DFT results

[HSE] Ti2SnS5Se (P3m1): calculated energy gap = 0.31 eV
[BEEF-vdW] Pb2CdSnTe4 (P2/m): V/N = 34.1 Å³/atom
[PET-OMAD-S (machine-learned potential)] AgCd5 (P-6m2): G_VRH = 12.83 GPa, Hill Young's modulus EH = 36.12 GPa, C11 = 78.63 GPa, C12 = 55.51 GPa, C13 = 58.24 GPa, C33 = 88.09 GPa
[GGA-PBEsol] Zn2MgSeTe2 (P3m1): hole eff. mass (directional harmonic avg.) = 0.236 m0, G_VRH = 18.24 GPa, Hill Young's modulus EH = 48.47 GPa, C11 = 75.32 GPa, C12 = 32.20 GPa
[GGA-PBEsol] ordered Mg0.5Zn0.5Se0.25Te0.75 (P-4m2), cell parameters taken from Cd2Zn2SeTe3: lowest zone-centre optic mode frequency (negative when imaginary) = 39.42 cm⁻¹
[HSE] calcium pyroniobate (Cmc21): E_form = -3.01 eV per atom; vs observed: Ca2Nb2O7 (P21): formation enthalpy = -3346 kJ/mol (298.15 K)
[HISS] YIn2Sc4N7 (R3m): calculated smallest direct gap = 3.069 eV
[r²SCAN] RuTiSr2O6 (I4/m), at 5 GPa: mean density of states in a window of roughly ±0.2 eV centred on EF = 0.206 states/eV per atom, electron spin polarization in an energy window around EF = -100 %, maximum local spin moment = 1.238 Bohr magnetons
[PBE0] SnGaAlI6 (R3) (remark: doubtful: it includes the strain energy of another functional's geometry): ΔH_mix relative to Ga2SnI6 (R3) and Al2SnI6 (R3) = -13.64 meV atom⁻¹
[PET-MAD-S 1.6 (machine-learned potential)] Pt4Ti2HfP4 (I-42m): G_VRH = 35.55 GPa, Hill Young's modulus EH = 97.48 GPa, C11 = 161.9 GPa, C12 = 107.0 GPa, C13 = 106.9 GPa, C33 = 169.6 GPa
[HISS] Ir4YCa (F-43m), (001) biaxial strain, ε = +3%: lowest zone-centre optic mode frequency (negative when imaginary) = -59.87 cm⁻¹
[r²SCAN] AuPdSrSi2 (I-4m2), -2.4% uniaxial strain parallel to [110] (remark: without LO-TO splitting): highest phonon wavenumber at q = 0 (without LO–TO splitting) = 339 cm⁻¹
[PET-OMAD-S (machine-learned potential)] Be2C3 (Pnnm): V/N = 7.9 Å³/atom
[HSE] Cs3Cl2Br (P-3m1): V/N = 45.5 Å³/atom
[HSE] Cu3Rh2 (R-3m), (0001) biaxial strain, ε = +1%: V/N = 12.9 Å³/atom
[HSE] AgSr2O2Cl (R-3m): calculated smallest direct gap = 4.446 eV